rhombohedral ordered Hg0.125Cd0.375Zn0.5Te in No. 160, +1.2% [0001]/[1-100] shear strain; DFT (r2SCAN); directional harmonic mean hole mass ⟨1/mh*⟩⁻¹ 0.191 m₀; strain energy 0.241 meV atom⁻¹; τ 0.198 GPa
Na5BiO5 in C2/m; SevenNet-0 (machine-learned potential); VRH shear modulus G 35.69 GPa; Young's modulus E in the Hill approximation 88.76 GPa; Poisson's ratio νH in the Hill approximation 0.243; longitudinal wave speed cL in a polycrystal 4.992 km/s; aggregate shear-wave velocity VS 2.907 km/s; θD from the mean sound velocity 394.3 K
triclinic HgSn2Zn2Te5 in No. 1; PET-OMAD-S (machine-learned potential); formation energy -0.20 eV/atom
Hf2Si in I4/mcm, +3% uniaxial strain along [100], other dimensions held; hybrid DFT (HSE06); theoretical band gap Eg 0.00 eV
Lu4SiSe3 in I4/mmm; DFT (LDA) (remark: doubtful: it includes the strain energy of another functional's geometry); formation energy -1.54 eV/atom
orthorhombic InBPAs in No. 31; DFT (PBEsol); VRH shear modulus G 55.43 GPa; Young's modulus E in the Hill approximation 137.9 GPa; Poisson's ratio νH in the Hill approximation 0.244; estimated Vickers hardness (empirical correlation) 8.370 GPa; longitudinal wave speed cL in a polycrystal 5.639 km/s; aggregate shear-wave velocity VS 3.281 km/s
orthorhombic Pt8TaZr in No. 65; DFT (PBEsol); average volume per atom 15.7 A^3/atom
tetragonal Al3Ni4W in No. 139, -2% [001] uniaxial strain; PBEsol+DMFT; highest long-lived on-site d-electron moment in the paramagnetic (PM) phase 0.048 μ_B; maximum equal-time d-shell moment 0.987 μ_B; quasiparticle mass renormalisation 1.164
triclinic C6H6Br2N2O in No. 2, at the lattice parameters of C6H6I2N2O; r2SCAN+D3(BJ) (remark: doubtful); effective mass of electrons 3.18 m₀
Ca7Bi3O2 in I4/mmm, +0.8% biaxial strain in the (001) plane; HSEsol; average volume per atom 24.7 A^3/atom
monoclinic InCuTe2 in No. 6; rev-vdW-DF2; average volume per atom 28.2 A^3/atom; vs measured: InCuTe2 (I-42d): volume = 29.33 Å³/atom (diffraction)
cubic IrCuCs2I6 in No. 225; hybrid DFT (HSE06); theoretical band gap Eg 0.75 eV
Y2ZnIn in Fm-3m; hybrid DFT (HSE06); theoretical band gap Eg 0.00 eV
tetragonal VNa2RbO4 in No. 121; DFT (PBEsol) (remark: doubtful); directional harmonic mean hole mass ⟨1/mh*⟩⁻¹ 3.496 m₀
monoclinic Mn6PdFe2 in No. 12; MACE-MPA-0 (machine-learned potential) (remark: not the ground state); average volume per atom 12.0 A^3/atom
triclinic C3H7NO2 in No. 2, pressure: 2 GPa; DFT (LDA); average volume per atom 7.1 A^3/atom; vs measured: C3H7NO2 (P-1) at ambient pressure: volume = 9.91 Å³/atom (diffraction)
orthorhombic CdAlHg6Ca8 in No. 65; BEEF-vdW (remark: doubtful: it includes the strain energy of another functional's geometry); formation energy -0.39 eV/atom
monoclinic ordered CsK0.5Rb0.5Te3 in No. 8; DFT (PBEsol); θD from the mean sound velocity 133.8 K
orthorhombic Ti2NbZr3Ge4 in No. 38, ε_biax = +1.6% in the (100) plane, all other strains zero; DFT (r2SCAN); theoretical band gap Eg 0.00 eV
CaFeOS in Cmc21; MACE-MPA-0 (machine-learned potential) (remark: doubtful: it relaxed to a cell whose proportions differ from the given one's by over 8%); θD from the mean sound velocity 336.4 K
tetragonal ordered AlZrTe0.5Se0.5 in No. 99; hybrid DFT (HSE06) (remark: doubtful: it includes the strain energy of another functional's geometry); formation energy -0.35 eV/atom
tetragonal GaBN2 in No. 115, -1% [110] uniaxial strain; DFT (PBEsol) (remark: doubtful: the result may have an error that comes from the set-up or the analysis); directional harmonic mean hole mass ⟨1/mh*⟩⁻¹ 0.584 m₀
cubic CuSbAs in No. 198, pressure: 1 GPa; HSE12s; D(E) averaged from about 0.4 eV below to about 0.4 eV above EF 0.371 states/eV per atom
orthorhombic Ni3Sr4Sb in No. 25; MACE-MPA-0 (machine-learned potential); formation energy -0.25 eV/atom